PbSbAsO6 (P312) by SevenNet-0 (machine-learned potential) -> bulk modulus K 95 GPa
trigonal Zn₃Si₂GeN₆ (P31m) by PET-MAD-S 1.6+D3(BJ) (machine-learned potential) -> bulk modulus K 181 GPa
monoclinic Pb₆SSe₅ (C2/m) by MACE-MPA-0 (machine-learned potential) -> bulk modulus K 44 GPa
Zn5S3SeTe (Imm2) by PET-OMat-S (machine-learned potential) -> bulk modulus K 60 GPa
rhombohedral Mg₂AlIn₃S₈ (R3̄m) by PBE -> bulk modulus K 67 GPa
hexagonal Ta₂NbP₃ (P6̄2m) by PET-OMat-S (machine-learned potential) -> bulk modulus K 197 GPa
monoclinic Y₂TaNbO₈ (P2) by MACE-MPA-0 (machine-learned potential) -> bulk modulus K 138 GPa
rhombohedral In₂S₃ (R3̄c) by MACE-MPA-0 (machine-learned potential) -> bulk modulus K 77 GPa [experiment: In2S3 (I41/amd): bulk modulus = 63 GPa (powder, high-pressure X-ray diffraction)]
orthorhombic TaWMoP₃ (Amm2) by PET-MAD-S 1.6 (machine-learned potential) -> bulk modulus K 207 GPa
orthorhombic CdZn₃S₃O (Amm2) by SevenNet-l3i5 (machine-learned potential) -> bulk modulus K 62 GPa
monoclinic Co₂AgCu₄ (C2/m) by PET-OMat-S (machine-learned potential) -> bulk modulus K 140 GPa
tetragonal GeC₃ (P4̄m2) by GFN1-xTB (tight binding) -> bulk modulus K 291 GPa
orthorhombic In₂GaPAs₂ (Imm2) by PET-OMat-S (machine-learned potential) -> bulk modulus K 55 GPa
monoclinic In₄Ga₂P₃SbAs₂ (Cm) by MACE-MPA-0 (machine-learned potential) -> bulk modulus K 57 GPa
Zn2Cd2SSeTe2 (Pmm2) by PBE -> bulk modulus K 46 GPa
orthorhombic Al₄SnSiO₁₀ (Amm2) by rigid-ion Morse (force field) (remark: doubtful: it relaxed to a cell whose proportions differ from the given one's by over 8%) -> bulk modulus K 198 GPa
luzonite-type Al₀.₂₅Ga₀.₇₅As by PBE -> bulk modulus K 63 GPa
ferroelectric LiNbO₃ (R3c) by PW91 -> bulk modulus K 102 GPa [experiment: bulk modulus = 112 GPa]
triclinic ScInGeSiO₇ (P1) by MACE-MPA-0 (machine-learned potential) -> bulk modulus K 139 GPa
CaMgO4 (P21/c) by PBEsol -> bulk modulus K 113 GPa
trigonal ordered In₀.₅Ga₀.₅N (P3m1) by PBEsol -> bulk modulus K 155 GPa
zinc-blende GaSb by PBE -> bulk modulus K 45 GPa [experiment: bulk modulus = 55 GPa (crystalline)]
tetragonal ordered Ge₂.₅Si₀.₅N₄ (I4̄) by SevenNet-0 (machine-learned potential) -> bulk modulus K 187 GPa
CuAgAl2S4 (I-4) by PET-OMat-S (machine-learned potential) -> bulk modulus K 73 GPa
trigonal In₂GaAl₉N₁₂ (P31m) by PET-MAD-S 1.6 (machine-learned potential) -> bulk modulus K 187 GPa
rock-salt CdO by PBE -> bulk modulus K 126 GPa [experiment: bulk modulus = 147 GPa (powder, high-pressure X-ray diffraction)]
Y3Ti5CdSi6 (P31m) by PET-OMat-S (machine-learned potential) -> bulk modulus K 82 GPa
monoclinic ordered Cd₀.₃₇₅Zn₀.₆₂₅S (Pm) by Stillinger-Weber (force field) -> bulk modulus K 81 GPa
CuAu-ordered GaSb₀.₅As₀.₅ (P4̄m2) by PBE -> bulk modulus K 51 GPa
tetragonal InGa₄As₄P (I4̄) by PET-OMat-S+D3(BJ) (machine-learned potential) -> bulk modulus K 65 GPa
TiSi3C4 (P3m1) by PET-OMAD-S (machine-learned potential) -> bulk modulus K 195 GPa
Na4SeS5 (Cm) by PET-OMat-S+D3(BJ) (machine-learned potential) -> bulk modulus K 30 GPa